{"compound": "scandium titanium boride ScTi2B6", "space_group": "P6/mmm", "method": "DFT-r2SCAN", "remark": "metallic, and in good metals electrons carry most of the heat", "electronic thermal conductivity by Wiedemann Franz at 300 K [W/(m K)]": 110, "bulk over shear modulus": 0.95, "longitudinal sound speed [km/s]": 11.6, "transverse sound speed [km/s]": 7.70, "mean sound speed [km/s]": 8.42, "Debye temperature [K]": 1206, "minimum lattice thermal conductivity [W/(m K)]": 3.5}
{"compound": "MgHfSb", "space_group": "P4/nmm", "method": "DFT-r2SCAN", "remark": "metallic, and in good metals electrons carry most of the heat", "electronic thermal conductivity by Wiedemann Franz at 300 K [W/(m K)]": 47, "bulk over shear modulus": 1.74, "longitudinal sound speed [km/s]": 4.19, "transverse sound speed [km/s]": 2.39, "mean sound speed [km/s]": 2.66, "Debye temperature [K]": 279, "minimum lattice thermal conductivity [W/(m K)]": 0.62}
{"compound": "2H-Ag", "method": "DFT-r2SCAN", "remark": "metallic, and in good metals electrons carry most of the heat", "electronic thermal conductivity by Wiedemann Franz at 300 K [W/(m K)]": 380, "bulk over shear modulus": 3.46, "longitudinal sound speed [km/s]": 3.72, "transverse sound speed [km/s]": 1.70, "mean sound speed [km/s]": 1.91, "Debye temperature [K]": 220, "minimum lattice thermal conductivity [W/(m K)]": 0.59, "experiment": "Ag (Fm-3m): longitudinal speed of sound = 3700 m/s, or 3.7 km/s (298 K, approximate typical value), transverse speed of sound = 1610 m/s (298 K), mean speed of sound = 1.817 km/s (Debye average of CRC Handbook measured speeds); Ag (phase not stated): Debye temperature = 220 K (103.14 K, calorimetric, from Debye function at the stated temperature, heat capacity)"}
{"compound": "intermetallic NbPd6Sn", "space_group": "P4/mmm", "method": "DFT-r2SCAN", "remark": "metallic, and in good metals electrons carry most of the heat", "electronic thermal conductivity by Wiedemann Franz at 300 K [W/(m K)]": 20, "bulk over shear modulus": 2.55, "longitudinal sound speed [km/s]": 4.99, "transverse sound speed [km/s]": 2.53, "mean sound speed [km/s]": 2.84, "Debye temperature [K]": 338, "minimum lattice thermal conductivity [W/(m K)]": 0.89}
{"compound": "intermetallic Ti2Ru", "space_group": "Cmcm", "method": "DFT-r2SCAN", "remark": "metallic, and in good metals electrons carry most of the heat", "electronic thermal conductivity by Wiedemann Franz at 300 K [W/(m K)]": 30, "bulk over shear modulus": 1.94, "longitudinal sound speed [km/s]": 6.43, "transverse sound speed [km/s]": 3.56, "mean sound speed [km/s]": 3.96, "Debye temperature [K]": 476, "minimum lattice thermal conductivity [W/(m K)]": 1.2}
{"compound": "intermetallic Rh3Zn2Sn", "space_group": "P-3m1", "method": "DFT-r2SCAN", "remark": "metallic, and in good metals electrons carry most of the heat", "electronic thermal conductivity by Wiedemann Franz at 300 K [W/(m K)]": 160, "bulk over shear modulus": 2.34, "longitudinal sound speed [km/s]": 5.29, "transverse sound speed [km/s]": 2.76, "mean sound speed [km/s]": 3.09, "Debye temperature [K]": 378, "minimum lattice thermal conductivity [W/(m K)]": 1.0}
{"compound": "intermetallic Ir2HfIn", "space_group": "I4/mmm", "method": "DFT-r2SCAN", "remark": "metallic, and in good metals electrons carry most of the heat", "electronic thermal conductivity by Wiedemann Franz at 300 K [W/(m K)]": 95, "bulk over shear modulus": 2.07, "longitudinal sound speed [km/s]": 4.65, "transverse sound speed [km/s]": 2.52, "mean sound speed [km/s]": 2.81, "Debye temperature [K]": 327, "minimum lattice thermal conductivity [W/(m K)]": 0.82}
{"compound": "scandium nickel silicide ScNi4Si", "space_group": "Cmmm", "method": "DFT-r2SCAN", "remark": "metallic, and in good metals electrons carry most of the heat", "electronic thermal conductivity by Wiedemann Franz at 300 K [W/(m K)]": 48, "bulk over shear modulus": 2.13, "longitudinal sound speed [km/s]": 6.62, "transverse sound speed [km/s]": 3.56, "mean sound speed [km/s]": 3.97, "Debye temperature [K]": 510, "minimum lattice thermal conductivity [W/(m K)]": 1.4}
{"compound": "niobium molybdenum boride NbMoB2", "space_group": "Amm2", "method": "DFT-r2SCAN", "remark": "metallic, and in good metals electrons carry most of the heat", "electronic thermal conductivity by Wiedemann Franz at 300 K [W/(m K)]": 51, "bulk over shear modulus": 1.47, "longitudinal sound speed [km/s]": 8.38, "transverse sound speed [km/s]": 5.00, "mean sound speed [km/s]": 5.54, "Debye temperature [K]": 745, "minimum lattice thermal conductivity [W/(m K)]": 2.1}
{"compound": "intermetallic HfTiAl2", "space_group": "P4/mmm", "method": "DFT-r2SCAN", "remark": "metallic, and in good metals electrons carry most of the heat", "electronic thermal conductivity by Wiedemann Franz at 300 K [W/(m K)]": 40, "bulk over shear modulus": 1.61, "longitudinal sound speed [km/s]": 5.68, "transverse sound speed [km/s]": 3.31, "mean sound speed [km/s]": 3.67, "Debye temperature [K]": 422, "minimum lattice thermal conductivity [W/(m K)]": 1.0}
{"compound": "intermetallic W2Ru5Ir", "space_group": "Amm2", "method": "DFT-r2SCAN", "remark": "metallic, and in good metals electrons carry most of the heat", "electronic thermal conductivity by Wiedemann Franz at 300 K [W/(m K)]": 36, "bulk over shear modulus": 1.76, "longitudinal sound speed [km/s]": 6.20, "transverse sound speed [km/s]": 3.53, "mean sound speed [km/s]": 3.92, "Debye temperature [K]": 483, "minimum lattice thermal conductivity [W/(m K)]": 1.3}
{"compound": "intermetallic Ca2CuAl3", "space_group": "P63/mmc", "method": "DFT-r2SCAN", "remark": "metallic, and in good metals electrons carry most of the heat", "electronic thermal conductivity by Wiedemann Franz at 300 K [W/(m K)]": 33, "bulk over shear modulus": 1.32, "longitudinal sound speed [km/s]": 6.42, "transverse sound speed [km/s]": 3.94, "mean sound speed [km/s]": 4.35, "Debye temperature [K]": 478, "minimum lattice thermal conductivity [W/(m K)]": 1.1}
{"compound": "intermetallic NdNi2In", "space_group": "Pmma", "method": "DFT-r2SCAN", "remark": "metallic, and in good metals electrons carry most of the heat", "electronic thermal conductivity by Wiedemann Franz at 300 K [W/(m K)]": 30, "bulk over shear modulus": 2.40, "longitudinal sound speed [km/s]": 4.10, "transverse sound speed [km/s]": 2.12, "mean sound speed [km/s]": 2.37, "Debye temperature [K]": 267, "minimum lattice thermal conductivity [W/(m K)]": 0.66}
{"compound": "NbZn2Ga", "space_group": "P4/mmm", "method": "DFT-r2SCAN", "remark": "metallic, and in good metals electrons carry most of the heat", "electronic thermal conductivity by Wiedemann Franz at 300 K [W/(m K)]": 100, "bulk over shear modulus": 1.57, "longitudinal sound speed [km/s]": 5.64, "transverse sound speed [km/s]": 3.31, "mean sound speed [km/s]": 3.67, "Debye temperature [K]": 444, "minimum lattice thermal conductivity [W/(m K)]": 1.1}
{"compound": "LaPd2In", "space_group": "P63/mmc", "method": "DFT-r2SCAN", "remark": "metallic, and in good metals electrons carry most of the heat", "electronic thermal conductivity by Wiedemann Franz at 300 K [W/(m K)]": 37, "bulk over shear modulus": 2.86, "longitudinal sound speed [km/s]": 3.84, "transverse sound speed [km/s]": 1.87, "mean sound speed [km/s]": 2.11, "Debye temperature [K]": 223, "minimum lattice thermal conductivity [W/(m K)]": 0.54}
{"compound": "intermetallic ScMnPt6", "space_group": "P4/mmm", "method": "DFT-r2SCAN", "remark": "metallic, and in good metals electrons carry most of the heat", "electronic thermal conductivity by Wiedemann Franz at 300 K (PBEsol) [W/(m K)]": 49, "bulk over shear modulus": 2.38, "longitudinal sound speed [km/s]": 4.49, "transverse sound speed [km/s]": 2.33, "mean sound speed [km/s]": 2.61, "Debye temperature [K]": 313, "minimum lattice thermal conductivity [W/(m K)]": 0.82}
{"compound": "Zr6PtIn", "space_group": "Pm-3", "method": "DFT-r2SCAN", "remark": "metallic, and in good metals electrons carry most of the heat", "electronic thermal conductivity by Wiedemann Franz at 300 K [W/(m K)]": 8.0, "bulk over shear modulus": 2.66, "longitudinal sound speed [km/s]": 4.57, "transverse sound speed [km/s]": 2.29, "mean sound speed [km/s]": 2.57, "Debye temperature [K]": 276, "minimum lattice thermal conductivity [W/(m K)]": 0.66}
{"compound": "intermetallic Ir2ZnAl", "space_group": "P4/mmm", "method": "DFT-r2SCAN", "remark": "metallic, and in good metals electrons carry most of the heat", "electronic thermal conductivity by Wiedemann Franz at 300 K [W/(m K)]": 250, "bulk over shear modulus": 1.97, "longitudinal sound speed [km/s]": 5.26, "transverse sound speed [km/s]": 2.89, "mean sound speed [km/s]": 3.23, "Debye temperature [K]": 404, "minimum lattice thermal conductivity [W/(m K)]": 1.1}
{"compound": "magnesium rhodium silicide MgRh6Si4", "space_group": "P-6m2", "method": "DFT-r2SCAN", "remark": "metallic, and in good metals electrons carry most of the heat", "electronic thermal conductivity by Wiedemann Franz at 300 K [W/(m K)]": 29, "bulk over shear modulus": 2.55, "longitudinal sound speed [km/s]": 6.34, "transverse sound speed [km/s]": 3.22, "mean sound speed [km/s]": 3.61, "Debye temperature [K]": 445, "minimum lattice thermal conductivity [W/(m K)]": 1.2}
{"compound": "NiSi2P3", "space_group": "Imm2", "method": "DFT-r2SCAN", "remark": "metallic, and in good metals electrons carry most of the heat", "electronic thermal conductivity by Wiedemann Franz at 300 K [W/(m K)]": 21, "bulk over shear modulus": 1.86, "longitudinal sound speed [km/s]": 7.69, "transverse sound speed [km/s]": 4.31, "mean sound speed [km/s]": 4.79, "Debye temperature [K]": 554, "minimum lattice thermal conductivity [W/(m K)]": 1.4}
{"compound": "WC-type VN", "space_group": "P-6m2", "method": "DFT-r2SCAN", "remark": "metallic, and in good metals electrons carry most of the heat", "electronic thermal conductivity by Wiedemann Franz at 300 K [W/(m K)]": 37, "bulk over shear modulus": 1.28, "longitudinal sound speed [km/s]": 10.7, "transverse sound speed [km/s]": 6.62, "mean sound speed [km/s]": 7.31, "Debye temperature [K]": 1066, "minimum lattice thermal conductivity [W/(m K)]": 3.2, "experiment": "VN (NaCl type, Fm-3m): Debye temperature = 527 K (298 K, diffraction, X-ray Debye-Waller factors)"}
{"compound": "intermetallic LuAu4", "space_group": "I4/m", "method": "DFT-r2SCAN", "remark": "metallic, and in good metals electrons carry most of the heat", "electronic thermal conductivity by Wiedemann Franz at 300 K [W/(m K)]": 67, "bulk over shear modulus": 3.67, "longitudinal sound speed [km/s]": 3.27, "transverse sound speed [km/s]": 1.46, "mean sound speed [km/s]": 1.65, "Debye temperature [K]": 185, "minimum lattice thermal conductivity [W/(m K)]": 0.49}
{"compound": "intermetallic CaNiPd", "space_group": "Imma", "method": "DFT-r2SCAN", "remark": "metallic, and in good metals electrons carry most of the heat", "electronic thermal conductivity by Wiedemann Franz at 300 K [W/(m K)]": 32, "bulk over shear modulus": 2.36, "longitudinal sound speed [km/s]": 4.89, "transverse sound speed [km/s]": 2.55, "mean sound speed [km/s]": 2.85, "Debye temperature [K]": 331, "minimum lattice thermal conductivity [W/(m K)]": 0.84}